Calculated properties

| Formula | Space group | Case | expt. | Theory | Result |
|---|---|---|---|---|---|
| beta-silicon nitride(0001) surface | - | 4.3 Å film | bulk Si3N4 (Fd-3m): band gap 4.85 eV (powder, soft X-ray emission and absorption) | HSE06@PBE | calculated smallest direct gap 2.827 eV |
| monoclinic ordered Sn0.5Ge1.5SiN4 | #6 | Ga_Ge defect (site 2 of 3), 1 in 6 | - | DFT-PBE | lattice constant a 7.915 Å; lattice constant b 3.109 Å; lattice constant c 8.114 Å; mean distance from the doped site to its 4 nearest neighbours 1.891 Å; change in volume per atom 0.648 % |